r2SCAN meta-GGA run on Bi3Fe5O12 (space group Ia-3d) finished: shear modulus = 56 GPa, Young's modulus = 147 GPa
r2SCAN meta-GGA run on Ni2YP2 (space group No. 139) finished: shear modulus = 92 GPa, Young's modulus = 230 GPa
r2SCAN+rVV10 run on Be2ZnCd3S6 (space group No. 122) finished: shear modulus = 31 GPa, Young's modulus = 81 GPa
DFT (PBEsol) run on Cd2Pd2Ba (space group No. 139) finished: shear modulus = 18 GPa, Young's modulus = 50 GPa
DFT (PBEsol) run on Al2Zn4Ag5Cu (space group No. 25) finished: shear modulus = 37 GPa, Young's modulus = 99 GPa
r2SCAN+rVV10 run on La3NTe (space group No. 194) finished: shear modulus = 27 GPa, Young's modulus = 72 GPa
r2SCAN+rVV10 run on BeP2 (space group C2/c) finished: shear modulus = 78 GPa, Young's modulus = 184 GPa
r2SCAN meta-GGA run on Zr (zirconium) (space group No. 63) finished: shear modulus = 39 GPa, Young's modulus = 104 GPa; vs expt.: Zr (P63/mmc): Young's modulus 99.1 GPa (298 K, ultrasonic sound velocities); Zr (hcp, P63/mmc): shear modulus 36.2 GPa (commercially pure (unalloyed reactor grade and grade 702))
r2SCAN meta-GGA run on ZnCO3 (zinc carbonate) (space group No. 152) finished: shear modulus = 19 GPa, Young's modulus = 47 GPa
r2SCAN+U run on Ta2Ti22O49 (space group No. 25) finished: shear modulus = 60 GPa, Young's modulus = 165 GPa
r2SCAN+rVV10 run on CuPt-ordered In0.5Ga0.5P finished: shear modulus = 43 GPa, Young's modulus = 108 GPa
r2SCAN meta-GGA run on WCu3AsSe3 (space group No. 160) finished: shear modulus = 26 GPa, Young's modulus = 65 GPa
r2SCAN+rVV10 run on Bi17RhMg18CaNa17 (space group No. 99) finished: shear modulus = 16 GPa, Young's modulus = 40 GPa
r2SCAN+U run on V3CoO9 (space group No. 15) finished: shear modulus = 28 GPa, Young's modulus = 67 GPa
r2SCAN meta-GGA run on VAl38N39 (space group No. 157) finished: shear modulus = 129 GPa
r2SCAN meta-GGA run on Er2S3 (space group Pnma) finished: shear modulus = 48 GPa, Young's modulus = 122 GPa
r2SCAN+rVV10 run on TlCO3 (space group No. 148) finished: shear modulus = 17 GPa, Young's modulus = 47 GPa
r2SCAN meta-GGA run on Cs8Zn8Mo12O49 (space group No. 1) finished: shear modulus = 25 GPa, Young's modulus = 63 GPa
r2SCAN meta-GGA run on Pd5Sb (space group Cmmm) finished: shear modulus = 43 GPa, Young's modulus = 120 GPa
r2SCAN meta-GGA run on TaTi2O2N (space group No. 25) finished: shear modulus = 159 GPa, Young's modulus = 394 GPa
r2SCAN meta-GGA run on B3AsP2 (space group No. 156) finished: shear modulus = 161 GPa, Young's modulus = 361 GPa
r2SCAN+rVV10 run on La2KTe3 (space group No. 164) finished: shear modulus = 20 GPa, Young's modulus = 51 GPa
r2SCAN+rVV10 run on B2 strontia finished: shear modulus = 38 GPa, Young's modulus = 102 GPa; vs expt.: SrO (cubic, Fm-3m): Young's modulus 143 GPa (polycrystal, 293 K, isotropic average from single-crystal data); SrO (rocksalt, Fm-3m): shear modulus 59 GPa
r2SCAN meta-GGA run on hardystonite (ZnCa2Si2O7) finished: shear modulus = 40 GPa, Young's modulus = 105 GPa
r2SCAN meta-GGA run on CoMn3Sc2 (space group No. 12) finished: shear modulus = 61 GPa, Young's modulus = 148 GPa
r2SCAN meta-GGA run on Ir2HoSi2 (space group No. 129) finished: shear modulus = 70 GPa, Young's modulus = 188 GPa
DFT (PBEsol) run on Zr5CN4 (space group R-3m) finished: shear modulus = 175 GPa, Young's modulus = 429 GPa
r2SCAN+rVV10 run on Al7LiAs6S2 (space group No. 115) finished: shear modulus = 38 GPa, Young's modulus = 96 GPa
r2SCAN meta-GGA run on Pt3B (space group No. 8) finished: shear modulus = 50 GPa, Young's modulus = 140 GPa
r2SCAN meta-GGA run on Ba3ScPt2Zn2O3 (space group P4/nmm) finished: shear modulus = 25 GPa, Young's modulus = 61 GPa
r2SCAN meta-GGA run on HgHo4S2 (space group No. 63) finished: shear modulus = 39 GPa, Young's modulus = 102 GPa
r2SCAN meta-GGA run on Zn3Ni12Hf (space group No. 229) finished: shear modulus = 84 GPa, Young's modulus = 221 GPa